Calculated properties

## BiAsS$_3$ [P2$_1$]
r²SCAN+rVV10 results
mean atomic volume: 25.5 Å3/atom

## BiTeS$_4$ [P1]
r²SCAN+rVV10 results
mean atomic volume: 27.6 Å3/atom

## In(NO$_3$)$_3$ [R$\bar{3}$c]
HSE06 results
mean atomic volume: 17.8 Å3/atom

## GaHfHO$_3$ [Pbca]
r²SCAN results
mean atomic volume: 12.6 Å3/atom

## MnGeSi$_2$N$_5$ [P$\bar{1}$]
r²SCAN results
mean atomic volume: 11.1 Å3/atom

## NiTa3Nb2N6 [P-6m2]
r²SCAN results
mean atomic volume: 11.1 Å3/atom

## OsSb$_2$O$_6$ [C2/c]
r²SCAN results
mean atomic volume: 12.6 Å3/atom

## Au$_2$SnO$_4$ [P2$_1$]
r²SCAN+rVV10 results
mean atomic volume: 14.3 Å3/atom

## Cs$_2$CaCl$_4$ [I4/mmm]
r²SCAN0 results
mean atomic volume: 35.6 Å3/atom

## MnFeF5 [C2/c]
r²SCAN+U results
mean atomic volume: 13.2 Å3/atom

## Hf5C2 [R-3m]
r²SCAN results
mean atomic volume: 17.1 Å3/atom

## Cu$_2$As [Fm$\bar{3}$m]
r²SCAN+rVV10 results
mean atomic volume: 14.9 Å3/atom
observed: Cu2As (P4/nmm): volume 14.21 Å³/atom (diffraction)

## Ca$_2$Mg$_3$CdNiS$_7$ [R$\bar{3}$m]
r²SCAN results
mean atomic volume: 18.9 Å3/atom

## CaCu$_2$AuTc$_4$O$_{12}$ [Immm]
r²SCAN+U results
mean atomic volume: 10.8 Å3/atom

## TiFeZn [P3m1]
r²SCAN results
mean atomic volume: 14.0 Å3/atom

## BaSrAg$_2$Bi$_2$ [Pnnm]
r²SCAN+rVV10 results
mean atomic volume: 31.2 Å3/atom

## Ca$_5$CAs$_2$ [R$\bar{3}$m]
r²SCAN results
mean atomic volume: 23.9 Å3/atom

## Zr$_5$Al$_3$C$_2$ [P6$_3$/mmc]
r²SCAN results
mean atomic volume: 18.1 Å3/atom

## Fe$_9$In$_3$O$_{16}$ [P1]
r²SCAN+U results
mean atomic volume: 11.6 Å3/atom

## MnCo$_2$ZnAl$_4$ [R$\bar{3}$m]
r²SCAN results
mean atomic volume: 12.7 Å3/atom

## Ni$_3$Pd$_6$Te [C2/m]
r²SCAN results
mean atomic volume: 14.4 Å3/atom

## V$_4$HO$_4$(PO$_4$) [P4/n]
r²SCAN+U results
mean atomic volume: 11.8 Å3/atom

## Nb$_3$N$_4$ [Fd$\bar{3}$m]
r²SCAN results
mean atomic volume: 12.1 Å3/atom

## TiCoZnSb$_2$ [Pm]
r²SCAN+rVV10 results
mean atomic volume: 20.0 Å3/atom

## W$_3$Pb [C2/m]
r²SCAN results
mean atomic volume: 19.6 Å3/atom

## YInHfTe$_5$ [P2$_1$/m]
r²SCAN+rVV10 results
mean atomic volume: 34.9 Å3/atom

## Sr$_3$MnO$_5$ [P2$_1$/m]
r²SCAN+U results
mean atomic volume: 14.2 Å3/atom

## RbHg$_2$O$_2$ [C2/m]
r²SCAN results
mean atomic volume: 28.4 Å3/atom

## Ni$_4$Pd$_6$H [Cmmm]
r²SCAN results
mean atomic volume: 12.4 Å3/atom

## Mn$_5$BeB$_2$ [I4/mcm]
r²SCAN results
mean atomic volume: 9.7 Å3/atom

## CuSiO$_3$ [P4/m]
r²SCAN+U+rVV10 results
mean atomic volume: 14.1 Å3/atom
observed: CuSiO3 (R-3): volume 15.50 Å³/atom (diffraction)

## TaW7Si16 [I4/mmm]
r²SCAN results
mean atomic volume: 13.5 Å3/atom